Computed values

GaAl<sub>2</sub>N<sub>3</sub> (P3m1, no. 156)
functional: PBE
density: 4.162 g/cm³
⟨d<sub>NN</sub>⟩: 1.912 Å
lattice parameter a: 3.147 Å
lattice constant c: 7.710 Å
average nearest-neighbor distance at the 4-coordinate N site: 1.927 Å

CaCl2-type platinic oxide
functional: r2SCAN
density: 11.64 g/cm³
⟨d<sub>NN</sub>⟩: 2.010 Å
lattice parameter a: 4.512 Å
cell length b: 4.546 Å
lattice constant c: 3.157 Å
shortest distance between platinum and a neighbouring atom: 2.010 Å
experimental value: a = 4.484, b = 4.539, c = 3.136 Å (experimental value quoted from Range et al. 1987, on the paper's own axes); PtO2 (phase not stated): density = 10200 kg/m³ (298 K)

Ge<sub>4</sub>S<sub>7</sub>Se (R3m, no. 160)
functional: PBE
density: 3.991 g/cm³
⟨d<sub>NN</sub>⟩: 2.445 Å
lattice parameter a: 7.076 Å
lattice constant c: 17.09 Å
average nearest-neighbor distance at the 6-coordinate Ge site: 2.458 Å

lanthanum zinc titanate (Fm-3m, no. 225)
functional: PBEsol
density: 6.760 g/cm³
⟨d<sub>NN</sub>⟩: 2.091 Å
lattice parameter a: 7.822 Å
average nearest-neighbor distance at the 6-coordinate Zn site: 1.999 Å

GeCdZn<sub>2</sub>O<sub>4</sub> (Pm, no. 6)
functional: PBEsol
density: 6.135 g/cm³
⟨d<sub>NN</sub>⟩: 1.961 Å
lattice parameter a: 5.387 Å
cell length b: 3.130 Å
lattice constant c: 6.186 Å
interaxial angle β in the conventional cell: 99.80 deg

TaNbCN (P3m1, no. 156)
functional: PBE
density: 11.07 g/cm³
⟨d<sub>NN</sub>⟩: 2.246 Å

Ba<sub>2</sub>ZrVS<sub>6</sub> (P-3m1, no. 164)
functional: PBE
density: 4.201 g/cm³
⟨d<sub>NN</sub>⟩: 2.612 Å
lattice parameter a: 6.858 Å
lattice constant c: 5.911 Å
average nearest-neighbor distance at the 9-coordinate Ba site: 3.401 Å

Ge<sub>3</sub>Se<sub>2</sub>Te (Immm, no. 71)
functional: PBEsol
density: 6.079 g/cm³
⟨d<sub>NN</sub>⟩: 2.800 Å
lattice parameter a: 4.015 Å
cell length b: 5.697 Å
lattice constant c: 12.03 Å
average nearest-neighbor distance at the 6-coordinate Ge site: 2.842 Å

HfZr3Se8 (I-42m)
functional: PBE
density: 6.166 g/cm³
⟨d<sub>NN</sub>⟩: 2.656 Å
lattice parameter a: 6.571 Å
lattice constant c: 13.52 Å
average nearest-neighbor distance at the 2-coordinate Se site: 2.691 Å

PtCuAl<sub>2</sub> (P3m1, no. 156)
functional: PBEsol
density: 8.971 g/cm³
⟨d<sub>NN</sub>⟩: 2.532 Å
lattice parameter a: 2.852 Å
lattice constant c: 8.212 Å
average nearest-neighbor distance at the 12-coordinate Pt site: 2.732 Å

YAl<sub>3</sub>N<sub>4</sub> (Pmmm, no. 47)
functional: PBEsol
density: 4.676 g/cm³
⟨d<sub>NN</sub>⟩: 2.073 Å
lattice parameter a: 2.995 Å
cell length b: 4.430 Å
lattice constant c: 6.045 Å
average nearest-neighbor distance at the 6-coordinate Al site: 2.128 Å

Mo<sub>2</sub>CoPdSi<sub>2</sub> (R-3m, no. 166)
functional: PBEsol
density: 7.402 g/cm³
⟨d<sub>NN</sub>⟩: 2.407 Å
lattice parameter a: 4.147 Å
lattice constant c: 18.68 Å
average nearest-neighbor distance at the 8-coordinate Pd site: 2.496 Å

BaBiO2Cl (Cmcm)
functional: LDA
density: 6.728 g/cm³
⟨d<sub>NN</sub>⟩: 2.470 Å
lattice parameter a: 5.782 Å
cell length b: 12.55 Å
lattice constant c: 5.628 Å
average nearest-neighbor distance at the 4-coordinate Ba site: 2.590 Å
experimental value: a = 5.88, b = 12.945, c = 5.677 Å (single crystal, single-crystal X-ray diffraction, on the paper's own axes)

RuCo (Pm-3m, no. 221)
functional: PBEsol
density: 11.08 g/cm³
⟨d<sub>NN</sub>⟩: 2.497 Å
lattice parameter a: 2.883 Å
shortest distance between ruthenium and a neighbouring atom: 2.497 Å

CdMg<sub>5</sub>O<sub>6</sub> (Cm, no. 8)
functional: PBEsol
density: 3.639 g/cm³
⟨d<sub>NN</sub>⟩: 1.988 Å
lattice parameter a: 11.93 Å
cell length b: 3.324 Å
lattice constant c: 7.802 Å
interaxial angle β in the conventional cell: 103.2 deg

Sn<sub>5</sub>Bi (R-3m, no. 166)
functional: PBE
density: 6.978 g/cm³
⟨d<sub>NN</sub>⟩: 3.151 Å
lattice parameter a: 4.499 Å
lattice constant c: 32.69 Å
average distance from the Sn site to its first coordination shell: 3.402 Å